First-principles data

Task: estimate the M06-SX result for In substituting for Si in Lu2Si2O7 (space group C2/m) (1 in 8).
Answer: computed widest gap near the Fermi level 3.692 eV, computed gap between filled and empty levels 2.397 eV, net spin moment of the cell 1 μB and largest spin moment on one atom 0.721 μB
In the lab, undoped Lu2Si2O7 (C2/m) shows an optical gap of 7.15 eV (10 K, exciton peak in synchrotron VUV luminescence excitation).

Task: estimate the HSE06 result for a Na atom occupying a Mg lattice site (NaMg) in Mg₂AgAlS₄ (space group I4̄2m) (site fraction 1/10).
Answer: computed widest gap near the Fermi level 3.187 eV, computed gap between filled and empty levels 0.094 eV, net spin moment of the cell 1 μB and largest spin moment on one atom 0.070 μB